Calculated properties

We ran PBEsol on Pt₅Ge₂Si₃ (space group P4/mmm, no. 123) and found that its density is 13.38 g/cm³, its mean distance to the nearest neighbour is 2.600 Å, its lattice constant a is 3.027 Å, its lattice constant c is 16.31 Å and its mean distance from the Pt site to its first shell of neighbours is 2.822 Å. We ran PBEsol on NbIr₂VO₈ (space group Pm, no. 6) and found that its density is 8.500 g/cm³, its mean distance to the nearest neighbour is 1.941 Å, its lattice constant a is 4.553 Å, its lattice constant b is 3.086 Å, its lattice constant c is 9.127 Å and its β of the conventional cell is 90.34 °. When Fe₂LaP₂ (space group I4/mmm, no. 139) is calculated with PBE, the density is 6.526 g/cm³, the mean distance to the nearest neighbour is 2.392 Å, the lattice constant a is 3.817 Å, the lattice constant c is 10.92 Å and the mean distance from the Fe site to its 4 nearest neighbours is 2.201 Å. In experiments on Fe2LaP2 (I4/mmm), a = 3.838, c = 11.006 Å (295 K). We ran PBE on AgSrSeBr (space group P4/nmm, no. 129) and found that its density is 5.499 g/cm³, its mean distance to the nearest neighbour is 2.950 Å, its lattice constant a is 4.778 Å, its lattice constant c is 9.377 Å and its mean distance from the Br site to its 4 nearest neighbours is 3.089 Å. We ran r2SCAN on Ti₃SrPb₂O₉ (space group Amm2, no. 38) and found that its density is 7.076 g/cm³, its mean distance to the nearest neighbour is 2.016 Å, its lattice constant a is 3.912 Å, its lattice constant b is 16.77 Å, its lattice constant c is 5.648 Å and its mean distance from the Pb site to its 12 nearest neighbours is 2.819 Å. When LiNaSe₂ (space group P6₃/mmc, no. 194) is calculated with PBEsol, the density is 3.505 g/cm³ and the mean distance to the nearest neighbour is 2.638 Å. When TaP (space group P6̄2m, no. 189) is calculated with PBEsol, the density is 10.05 g/cm³, the mean distance to the nearest neighbour is 2.416 Å, the lattice constant a is 6.141 Å, the lattice constant c is 3.215 Å and the mean distance from the P site to its 5 nearest neighbours is 2.469 Å. In the lab, TaP (I41md) shows a density of 11.1 g/cm³. We ran PBE on LaNi2P2 (space group I4/mmm) and found that its density is 6.810 g/cm³, its mean distance to the nearest neighbour is 2.470 Å, its lattice constant a is 4.010 Å, its lattice constant c is 9.652 Å and its mean distance from the P site to its 5 nearest neighbours is 2.354 Å. In experiments on it, a = 4.007, c = 9.632 Å (295 K, X-ray diffraction).